Simulation summary

| crystal | space group | experiment | method | remark | result |
|---|---|---|---|---|---|
| Ba4YSbO8 | Cmmm, #65 | - | HSE06 hybrid DFT | - | ε_∞ 3.70; refractive index (RI) 1.92; optical birefringence 0.034; optical reflectivity at photon energies below E_g 0.100; electronic polarizability 27.0 Å³ per formula unit |
| Sr(ClO3)2 (strontium chlorate) | Fdd2, #43 | - | HSE06 hybrid DFT | - | ε_∞ 2.50; refractive index (RI) 1.58; optical birefringence 0.053; optical reflectivity at photon energies below E_g 0.050; electronic polarizability 10.8 Å³ per formula unit |
| AgP3O8 | C2/m, #12 | - | HSE06 hybrid DFT | - | ε_∞ 2.75; refractive index (RI) 1.66; optical birefringence 0.062; optical reflectivity at photon energies below E_g 0.061; electronic polarizability 12.5 Å³ per formula unit |
| CuPd2F6 | P42/mnm | - | HSE06 hybrid DFT | - | ε_∞ 3.03; refractive index (RI) 1.74; optical birefringence 0.002; optical reflectivity at photon energies below E_g 0.073; electronic polarizability 11.3 Å³ per formula unit |
| gadolinium copper tin sulfide Gd3CuSnS7 | P6_3, #173 | - | r2SCAN and HSE06 | - | ε_∞ 6.67; lattice contribution to the static dielectric constant 8.43; refractive index (RI) 2.58; optical birefringence 0.022; optical reflectivity at photon energies below E_g 0.195; electronic polarizability 40.9 Å³ per formula unit |
| BaLaBiNiO6 | P1, #1 | - | r2SCAN+U and HSE06 | - | ε_∞ 4.98; lattice contribution to the static dielectric constant 13.6; refractive index (RI) 2.23; optical birefringence 0.060; optical reflectivity at photon energies below E_g 0.145; electronic polarizability 18.8 Å³ per formula unit |
| Cs2PdSb2 | Cmcm | - | r2SCAN and r2SCAN+rVV10 | - | ε_∞ 7.84; lattice contribution to the static dielectric constant 4.27; refractive index (RI) 2.80; optical birefringence 0.583; optical reflectivity at photon energies below E_g 0.224; electronic polarizability 31.9 Å³ per formula unit |
| CsBrF6 | R-3 | - | r2SCAN meta-GGA | - | ε_∞ 2.37; lattice contribution to the static dielectric constant 4.04; refractive index (RI) 1.54; optical birefringence 0.019; optical reflectivity at photon energies below E_g 0.045; electronic polarizability 10.8 Å³ per formula unit |
| lithium cadmium tin sulfide Li2CdSnS4 | Pmn2_1, #31 | - | r2SCAN meta-GGA | - | ε_∞ 4.58; lattice contribution to the static dielectric constant 2.93; refractive index (RI) 2.14; optical birefringence 0.095; optical reflectivity at photon energies below E_g 0.132; electronic polarizability 23.7 Å³ per formula unit |
| In2SeS2 | I4_1md, #109 | - | r2SCAN and r2SCAN+rVV10 | - | ε_∞ 4.79; lattice contribution to the static dielectric constant 2.87; refractive index (RI) 2.19; optical birefringence 0.056; optical reflectivity at photon energies below E_g 0.139; electronic polarizability 20.1 Å³ per formula unit |
| TmAl3(BO3)4 (thulium aluminum borate) | R32, #155 | - | HSE06 hybrid DFT | - | ε_∞ 3.00; refractive index (RI) 1.73; optical birefringence 0.072; optical reflectivity at photon energies below E_g 0.072; electronic polarizability 17.0 Å³ per formula unit |
| Dy3Si2O6Cl5 | C2/m, #12 | - | r2SCAN meta-GGA | has imaginary modes | ε_∞ 3.03; refractive index (RI) 1.74; optical birefringence 0.052; optical reflectivity at photon energies below E_g 0.073; electronic polarizability 29.8 Å³ per formula unit; max. polar LO freq. 1160 1/cm |
| strontium lanthanum tungsten oxide SrLa2WO7 | P2_1/c, #14 | - | r2SCAN meta-GGA | - | ε_∞ 4.46; lattice contribution to the static dielectric constant 21.1; refractive index (RI) 2.11; optical birefringence 0.037; optical reflectivity at photon energies below E_g 0.128; electronic polarizability 20.0 Å³ per formula unit |
| YCu3(OH)6Cl3 | P-3m1, #164 | - | r2SCAN and HSE06 | - | ε_∞ 3.25; lattice contribution to the static dielectric constant 10.3; refractive index (RI) 1.80; optical birefringence 0.010; optical reflectivity at photon energies below E_g 0.082; electronic polarizability 22.7 Å³ per formula unit |
| gadolinium gallium garnet (Gd3Ga5O12) | - | refractive index 1.97 (at 589 nm, gemmological index) | HSE06 hybrid DFT | - | ε_∞ 3.75; refractive index (RI) 1.94; optical birefringence 0.000; optical reflectivity at photon energies below E_g 0.102; electronic polarizability 27.0 Å³ per formula unit |
| AgV2(PO4)(P2O7) | C2/c | - | r2SCAN+U and HSE06 | - | ε_∞ 3.27; lattice contribution to the static dielectric constant 8.12; refractive index (RI) 1.81; optical birefringence 0.096; optical reflectivity at photon energies below E_g 0.083; electronic polarizability 20.4 Å³ per formula unit |